Simulation summary

rhombohedral MoRbO2 (R-3m) by r2SCAN+U -> cell volume per atom 14.8 A^3/atom
trigonal HfSi3C4 (P3m1) by PBE -> cell volume per atom 11.3 A^3/atom
monoclinic SnPt4CoSe12 (C2/m) by r2SCAN -> cell volume per atom 22.5 A^3/atom
orthorhombic AuPtLa (Imma) by r2SCAN+rVV10 -> cell volume per atom 20.8 A^3/atom
hexagonal Rh3GdSi2 (P6/mmm) by PBE -> cell volume per atom 16.3 A^3/atom
Ni10Cu3Al7 (R-3m) by PBE -> cell volume per atom 11.8 A^3/atom
hexagonal Ni2Sr (P63/mmc) by r2SCAN -> cell volume per atom 17.1 A^3/atom
rhombohedral LuTl2CsF6 (R3) by r2SCAN -> cell volume per atom 21.0 A^3/atom
monoclinic HgBO2 (P21/c) by r2SCAN+rVV10 -> cell volume per atom 13.5 A^3/atom
defect chalcopyrite magnesium gallium selenide by PBE -> cell volume per atom 26.4 A^3/atom
LaI2 (P-3m1) by vdW-DF-cx -> cell volume per atom 38.2 A^3/atom [observed: LaI2 (I4/mmm): volume = 35.81 Å³/atom (diffraction)]
monoclinic MnSbSe2I (C2/m) by PBE -> cell volume per atom 27.8 A^3/atom [observed: volume = 27.15 Å³/atom (153 K, diffraction)]
rhombohedral CdK4P2 (R-3m) by PBE -> cell volume per atom 36.9 A^3/atom
Li2Co2(SO4)3 (C2) by r2SCAN+U -> cell volume per atom 13.1 A^3/atom
monoclinic iron(III) oxide (C2/c) by r2SCAN+U -> cell volume per atom 10.5 A^3/atom [observed: Fe2O3 (R-3c): volume = 10.06 Å³/atom (diffraction)]
orthorhombic RePbO4Cl (Pmn21) by r2SCAN+rVV10 -> cell volume per atom 16.6 A^3/atom [observed: volume = 17.10 Å³/atom (173 K, diffraction)]